First-principles data

When CaFeO4 (I41/a) is calculated with r2SCAN+rVV10, the volume is 12.0 Å³/atom.

We ran PET-OMAD-S (machine-learned potential) on TaCs3O2S2 (#44) (at 1.5 GPa) and found that its volume is 30.0 Å³/atom.

When rock-salt zirconium carbide (-1% uniaxial strain along [111]) is calculated with PBEsol, the volume is 12.7 Å³/atom. Measurements on unstrained ZrC (Fm-3m) find a volume of 12.98 Å³/atom (298 K, diffraction).

When Ti2Pt2Pd2InAl (P-4m2) is calculated with HSE06, the volume is 15.7 Å³/atom.

We ran PBEsol on bismuth oxysulfide (#164) and found that its volume is 18.2 Å³/atom.

We ran LDA on tellurium (#148) (at 0.5 GPa) and found that its volume is 31.6 Å³/atom. Experiment gives Te (P3121) at ambient pressure a volume of 33.99 Å³/atom (diffraction).

We ran r2SCAN on copper germanide (#194) and found that its volume is 12.4 Å³/atom.

When Ag3AsO4 (P-43n) is calculated with MACE-MPA-0 (machine-learned potential), the volume is 15.3 Å³/atom. As measured, Ag3AsO4 (P-43n) has a volume of 14.31 Å³/atom (diffraction).